Calculated properties

compound & symmetry & system & theory & energy of formation [eV/atom] & lab value \\
\hline
thallium(I) orthoborate (Tl3BO3) & P63/m, #176 & - & DFT-r2SCAN & -1.45 & - \\
manganese iron oxide (MnFeO3) & P1, #1 & - & DFT-r2SCAN & -1.85 & - \\
lithium iron(III) oxide (LiFeO2) & Pnnm, #58 & - & r²SCAN+U & -1.87 & LiFeO2 (cubic, Fm-3m): formation enthalpy -769 kJ/mol (298 K) \\
NiPd2F6 & P-31m & - & r²SCAN+U & -1.67 & - \\
hafnium rhenium selenide (Hf9Re4Se) & P63/mmc, #194 & - & DFT-r2SCAN & -0.44 & - \\
NaSiAsO5 & P1 & - & DFT-r2SCAN & -2.09 & - \\
scheelite lutetium orthovanadate & - & - & r²SCAN+rVV10 & -3.29 & - \\
NaFeAsO4 & P1 & - & r²SCAN+U & -1.71 & - \\
NFO (NiFe2O4) & C2, #5 & - & r²SCAN+U & -1.52 & NiFe2O4 (alloy, Fd-3m): formation enthalpy -1071 kJ/mol (298.15 K, assessed experimental thermochemistry) \\
scandium plutonium oxide (Sc6PuO12) & R-3, #148 & - & DFT-r2SCAN & -3.60 & - \\
La5Pt2Sn & I4/mcm & no spin & DFT-PBE & -0.85 & - \\
Cs2KNiO3 & P21/m & - & DFT-r2SCAN & -1.28 & - \\
Tm3Lu3PtBi2 intermetallic & P-62m, #189 & - & DFT-r2SCAN & -0.81 & - \\
gadolinium borate (GdBO3) & Pnma, #62 & - & r²SCAN+rVV10 & -3.33 & - \\
NaMnF3 & Cmcm & - & DFT-HSE06 & -2.87 & - \\
RbMgIBr2 & P4/mbm & - & DFT-r2SCAN & -1.68 & - \\
cubic perovskite cesium calcium chloride & - & - & r²SCAN+rVV10 & -2.69 & - \\
Ba1 Fe2 La1 N3 O1 & C2/m, #12 & - & DFT-r2SCAN & -1.12 & - \\
Na1 O6 Pb1 Ru1 Ti1 & Cm, #8 & - & r²SCAN+rVV10 & -2.00 & - \\
cobalt arsenic sulfide (CoAsS) & Pmn21, #31 & - & DFT-r2SCAN & -0.48 & - \\
SnP2S & Pmn21 & - & optB86b-vdW & -0.21 & - \\
potassium rhodium fluoride (KRhF7) & C2/m, #12 & - & DFT-r2SCAN & -1.78 & - \\
NaLa2Cu3P3 & P63/mmc & - & DFT-r2SCAN & -0.93 & - \\
Mn2CuGe & P4/mmm & - & DFT-r2SCAN & -0.09 & - \\